Calculated properties

PET-OMat-S (machine-learned potential) run on GdV6Sn6 (space group P6/mmm), Bi substituting for Sn (6-fold site), 1 in 18 finished: substitution energy = 0.88 eV
rev-vdW-DF2 run on PtNi5PdGe4 (space group P3m1), aluminum substitutional on germanium (8-fold site), substituted fraction x = 1/12 finished: density of states within about 0.4 eV of the Fermi level = 0.546 states/eV per atom
PBEsol+SOC run on MnMg3O4 (space group Cmmm) finished: largest spin moment on one atom = 4.366 μB, largest orbital moment on one atom, in size = 0.001 μB
DFT-r2SCAN run on Sc4GeN3 (space group P63/mmc) finished: lattice constant a = 3.213 Å, lattice constant c = 23.85 Å
DFT-PBEsol run on FeMnBaP2 (space group I-4m2), chlorine substitutional on phosphorus, substituted fraction x = 1/10 finished: density of states within about 0.4 eV of the Fermi level = 0.859 states/eV per atom, spin polarisation near the Fermi level = -13.78 %, largest spin moment on one atom = 0.621 μB
DFT-PBEsol run on ordered HgS0.25Te0.75 (space group R3m) finished: calculated gap between filled and empty levels = 0.000 eV
DFT-r2SCAN run on AgAu5Ba8 (space group I-4) finished: lattice constant a = 10.15 Å, lattice constant c = 10.12 Å
rVV10 run on InPd2Np2 (space group P4/mbm) (remark: not the ground state; doubtful: the cells may be in different spin or electronic states, so their differences needn't come from the stated change) finished: density of states within about 0.4 eV of the Fermi level = 2.055 states/eV per atom, spin polarisation near the Fermi level = 68.87 %
PET-MAD-S 1.6 (machine-learned potential) run on CdSnSe2 (space group P4/mmm), gallium substitutional on cadmium, substituted fraction x = 1/8 finished: substitution energy = 0.43 eV
DFT-r2SCAN run on GaCu2RuSc4 (space group R-3m), (10-10) surface, thickness t = 6.6 Å finished: density of states within about 0.2 eV of the Fermi level = 0.705 states/eV per atom
DFT-HSE06 run on AgLi3Sr4Te4F4 (space group I-42m) finished: energy of formation = -2.38 eV per atom
DFT-HSE06 run on ordered SnSi1.5Ge0.5C2 (space group Imm2), (010) surface, thickness t = 5.1 Å finished: calculated band gap = 0.00 eV
DFT-HSE06 run on ZnAu4 (space group R-3m) (remark: doubtful: it includes the strain energy of another functional's geometry) finished: energy of formation = -0.08 eV per atom
EV93 run on Ca3N2 (calcium nitride) (space group C2/m), (100) surface, thickness t = 12.1 Å finished: electron affinity = 1.78 eV
DFT-HSE06 run on BiCaLi (space group Pnma), (010) surface, thickness t = 11.7 Å finished: ionization potential = 3.52 eV
DFT-PBEsol run on K2ThAu2Te4 (space group C2/m), (100) surface, 8.1 Å film finished: calculated smallest direct gap = 0.580 eV
r²SCAN+SOC run on Ga4YSr (space group I-4m2), (100) surface, thickness t = 4.2 Å finished: work function = 3.33 eV
DFT-r2SCAN run on IrSn2 (space group Fm-3m), Ge substituting for Sn, 3.12% Ge (remark: doubtful) finished: density of states within about 0.4 eV of the Fermi level = 0.440 states/eV per atom
DFT-PBEsol run on Nb3B2 (space group P4/mbm), (101) surface, thickness t = 7.2 Å finished: density of states within about 0.2 eV of the Fermi level = 0.572 states/eV per atom
HSE03 run on VZr6Sb2 (space group P31m) finished: density of states within about 0.4 eV of the Fermi level = 0.687 states/eV per atom
DFT-r2SCAN run on alpha-copper(II) orthovanadate, (001) surface, thickness t = 6.1 Å finished: calculated band gap = 0.51 eV [measured: bulk Cu3V2O8 (P-1): band gap 2.18 eV (powder, diffuse reflectance)]
DFT-HSE06 run on Ni8Mo (space group I4/mmm) finished: density of states within about 0.4 eV of the Fermi level = 0.696 states/eV per atom
M06-2X run on YK3Cl6 (space group R-3), iodine substitutional on chlorine, substituted fraction x = 1/18 finished: calculated widest gap near the Fermi level = 7.605 eV, calculated gap between filled and empty levels = 7.605 eV
DFT-PBEsol run on Y6CuBi2 (space group P31m), Sn substituting for Bi, 1 in 6 (remark: doubtful: two programs disagree under PBEsol) finished: density of states within about 0.4 eV of the Fermi level = 1.207 states/eV per atom, net spin moment of the cell = 8.062 μB